Crystal  Space group  System  Method  Remark  Result  lab value
alpha-MnMoO4-type VCrO₄  C2/m, monoclinic  under 4.5 GPa pressure  r²SCAN  -  magnetic moment 0.50 μ_B/atom  -
Sn₂Pb₂HgSe₅ (tin lead mercury selenide)  Cm, monoclinic  -  LDA  doubtful: it includes the strain energy of another functional's geometry  formation enthalpy -0.46 eV per atom  -
intermetallic Rb₂KAu₃Bi₂  R-3m, rhombohedral  strained +3% in shear between [0001] and [11-20]  HSE06  -  ⟨dNN⟩ 3.131 Å; smallest first-neighbour distance of rubidium 3.592 Å; d_max from Rb to its first coordination shell 4.321 Å  -
ordered Hf₀.₅Ti₁.₅SiC₃  P3m1, trigonal  -  vdW-DF-cx  doubtful: it includes the strain energy of another functional's geometry  formation enthalpy -0.13 eV per atom  -
ordered Hf₀.₅Zr₀.₅Ga  C2, monoclinic  -  vdW-DF2  -  computed band gap 0.00 eV  -
PdCu4  P42/m  -  r²SCAN  -  unit cell dimension a 5.840 Å; length of lattice vector c 7.187 Å; theoretical density 9.772 g/cm³; ⟨dNN⟩ 2.533 Å; smallest first-neighbour distance of palladium 2.547 Å; d_max from Pd to its first coordination shell 2.711 Å  a = 5.826, c = 7.328 Å (diffraction)
SrGa2  P6/mmm  +3% uniaxial strain along [1-100]  MACE-MPA-0 (machine-learned potential)  -  average volume per atom 26.5 A^3/atom  -
Mg2Ge3  C2/m  -  HISS  doubtful  electronic DOS in a window of about ±0.2 eV centered on the Fermi energy 0.277 states/eV per atom  -
Ti₂Au₂C (titanium gold carbide)  R-3m, rhombohedral  -  LDA  -  electronic DOS in a window of about ±0.2 eV centered on the Fermi energy 0.482 states/eV per atom  -
cubic perovskite BiFeO₃  -  -  PET-OMat-S (machine-learned potential)  not the ground state  average volume per atom 12.2 A^3/atom  BiFeO3 (R3c): volume 12.36 Å³/atom (296 K, diffraction)
Rb2KNb3O9  P3m1  at 6 GPa  HSE06  -  strong-absorption onset (α = 10 μm⁻¹) 4.681 eV; reflectance (589 nm) 13.54 %; n at 589 nm 2.164; extinction coefficient at 589 nm 0.000; n at 193 nm 2.402; extinction coefficient at 193 nm 1.206  -
A15 RhCr₃  -  ε_biax = +1% in the (001) plane  GGA-PBEsol  -  electronic DOS in a window of about ±0.2 eV centered on the Fermi energy 1.612 states/eV per atom; strain energy per atom 3.906 meV/atom; average in-plane stress (σxx + σyy)/2 (tensile > 0) 4.998 GPa  -
PdPt5Ge3  Amm2  -  MACE-MPA-0 (machine-learned potential)  -  average volume per atom 15.7 A^3/atom  -
Zr₄C (zirconium carbide)  Pm-3m, cubic  -  PET-OMat-S (machine-learned potential)  -  aggregate compressional wave velocity VP 5.374 km s⁻¹; polycrystalline transverse sound velocity 2.778 km s⁻¹; Debye temperature (elastic) 342.9 K  -
PdNiNa₂Cs₂Se₄  Pmm2, orthorhombic  -  AM05+U  -  electron band mass 0.56 mₑ  -
TaTiMoPd  P4mm  +1.5% shear strain between [100] and [001]  BEEF-vdW  -  electronic DOS in a window of about ±0.2 eV centered on the Fermi energy 0.818 states/eV per atom; average vF 3.388 10⁵ m/s; strain energy per atom 0.698 meV/atom; tangential stress 0.892 GPa  -
RuBi4Cl2  I4/m  -  BEEF-vdW  -  computed band gap 0.67 eV  -
ordered Sc₀.₂₅Al₀.₇₅N  R3m, rhombohedral  using the GaAl₃N₄ cell parameters  LAK  -  computed band gap 3.89 eV  -
Mg₃Zn₄Se₃Te₄  R3m, rhombohedral  -  r²SCAN  -  electron band mass 0.16 mₑ  -
K₂PdSe₂ (potassium palladium selenide)  Cmc2₁, orthorhombic  using the K₂PdS₂ cell parameters  HSE06  -  strong-absorption onset (α = 10 μm⁻¹) 2.824 eV; n at 589 nm 2.671; n at 193 nm 2.023; extinction coefficient at 193 nm 1.413  -
XeC2O4F2  C2/m  -  r2SCAN+D3(BJ)  -  computed band gap 4.05 eV  -
BaAgCuSb₂ (barium silver copper antimonide)  P4/nmm, tetragonal  -  GGA-PBEsol  -  incompressibility 66 GPa  -
NaCdF₃ (sodium cadmium fluoride)  R3c, rhombohedral  -  GGA-PBEsol  -  average volume per atom 14.3 A^3/atom  -
Mn2FeNi9  P-3m1  -  PET-OMat-S (machine-learned potential)  -  Voigt–Reuss–Hill shear modulus 92.10 GPa; Young's modulus E in the Hill approximation 236.4 GPa; second-order elastic constant C11 333.4 GPa; second-order elastic constant C12 119.9 GPa; second-order elastic constant C13 93.07 GPa; second-order elastic constant C33 360.6 GPa  -